Computed values

[HSE06 hybrid DFT] CoPb2TeO6 in Fm-3m (remark: not the ground state): largest spin moment on one atom = 2.713 μB [experiment: CoPb2TeO6 (monoclinic ordered double perovskite, P21/c): ordered moment = 2.43 μB (for Co, 5 K, neutron powder diffraction)]